Calculated properties

KAgFe₂Te₄ (P2) by DFT-HSE06 => theoretical smallest direct band-gap energy E_g,dir 1.21 eV
TbHO (Pnma) by DFT-PBE (remark: 4f levels left out) => theoretical smallest direct band-gap energy E_g,dir 3.88 eV
NaAg₂PS₄ (I-42m) by DFT-HSE06 => theoretical smallest direct band-gap energy E_g,dir 3.24 eV, ρ 3.62 g/cm3, E_hull (compound itself excluded from the hull) -8 meV/atom
LuOBr (R-3m) by DFT-HSE06 => theoretical smallest direct band-gap energy E_g,dir 5.16 eV
zircon-type ScPO₄ by DFT-HSE06 => theoretical smallest direct band-gap energy E_g,dir 6.99 eV, ρ 3.69 g/cm3, E_hull (compound itself excluded from the hull) -127 meV/atom [expt.: density 3.7 g/cm³ (tetragonal)]
(C₂H₃N)(CNI) (R3m) by DFT-HSE06 => theoretical smallest direct band-gap energy E_g,dir 6.20 eV
Ca₂NF (Fd-3m) by DFT-HSE06 => theoretical smallest direct band-gap energy E_g,dir 3.00 eV
Cs₂BaPuO₆ (Fm-3m) by DFT-r2SCAN => theoretical smallest direct band-gap energy E_g,dir 0.58 eV
ilmenite AgSbO₃ (R-3) by DFT-HSE06 => theoretical smallest direct band-gap energy E_g,dir 1.59 eV [expt.: AgSbO3 (Fd-3m): optical gap 2.3 eV (at room temperature, by spectroscopic ellipsometry, on a polished pressed pellet)]
Sr₂PO₃F₃ (P-1) by DFT-HSE06 => theoretical smallest direct band-gap energy E_g,dir 7.42 eV
Rb2LiBiBr6 (Fm-3m) by DFT-HSE06 => theoretical smallest direct band-gap energy E_g,dir 4.16 eV
BaCuSF (P4/nmm) by r2SCANh => theoretical smallest direct band-gap energy E_g,dir 2.60 eV, ρ 5.51 g/cm3, E_hull (compound itself excluded from the hull) -17 meV/atom [expt.: optical gap 3.2 eV (at about 300 K)]
NaCaAs (Pnma) by DFT-HSE06 => theoretical smallest direct band-gap energy E_g,dir 1.77 eV
Sr₂ScPaO₆ (P2₁/c), no spin by DFT-r2SCAN => theoretical smallest direct band-gap energy E_g,dir 3.87 eV
KBrF2 (P4/mmm) by DFT-HSE06 => theoretical smallest direct band-gap energy E_g,dir 3.31 eV
K₂Pd₃O₄ (Fddd) by DFT-HSE06 => theoretical smallest direct band-gap energy E_g,dir 2.99 eV